{"compound": "Ca2ZnGa3Al4", "space_group": "P-4m2", "method": "HISS", "theoretical E_g [eV]": 0.00}
{"compound": "TiS2", "space_group": "R3m", "system": "on the lattice of TiSe2", "method": "HSE06+D3(BJ)", "theoretical E_g [eV]": 0.64, "experiment": "TiS2 (P-3m1): band gap = 0.3 eV (give or take 0.1, an indirect gap, at an unstated temperature, by angle-resolved photoemission, on a nearly stoichiometric sample)"}
{"compound": "NbW", "space_group": "#74", "method": "optB88-vdW", "theoretical E_g [eV]": 0.00}
{"compound": "InAl2N3", "space_group": "#44", "system": "(001) biaxial strain, ε = +1.2%", "method": "revPBE0", "theoretical E_g [eV]": 3.67}
{"compound": "B2AsSb", "space_group": "#115", "method": "LDA", "theoretical E_g [eV]": 0.79}
{"compound": "Mg3Zn2Se2Te3", "space_group": "R3m", "system": "+2% biaxial strain in the (10-10) plane", "method": "DD-RSH-CAM", "theoretical E_g [eV]": 2.20}
{"compound": "Ti2Zn", "space_group": "P-62m", "method": "PBEsol", "theoretical E_g [eV]": 0.00}
{"compound": "CsMg2Zn2As3", "space_group": "#47", "method": "r2SCAN", "theoretical E_g [eV]": 1.11}